Simulation summary

Compound	Symmetry	System	Theory	Remark	Net magnetic moment [μB per atom]	experimental value
Cr₂OSI₂	#25	under 2 GPa pressure	B3LYP	-	1.00	-
Ca₃Ni₈Al₄	#186	-	DFT-PBE	-	0.00	-
Li₄Ti₅V₃O₁₆	#8	-	DFT-r2SCAN	-	0.25	-
CsLaCrO₄	#129	-	PBE+U	-	0.00	-
manganosite (manganese(II) oxide)	-	-	DFT-PBE	not the ground state	2.37	-
Fe₂AgCo	#65	-	DFT (LDA)	-	1.69	-
CrTaS₄	-	two-dimensional crystal	RPBE	not the ground state	0.47	-
CrTlIn₂	#136	-	DFT-PBE	-	0.00	-
Mn3O4	Fdd2	-0.8% uniaxial strain along [001]	optB88-vdW	-	0.00	Mn3O4 (I41/amd): net moment = 0.264 μB/atom (the net moment of a spiral magnetic structure, on a single crystal)
BaNiAs	#198	-	DFT-PBE	-	0.00	-
TiMo₂ReS₈	#156	-	PBE+D3(BJ)	-	0.03	-
VFe₂Co	#123	+1.5% axial strain in the [100] direction	DFT-PBEsol	doubtful	1.09	-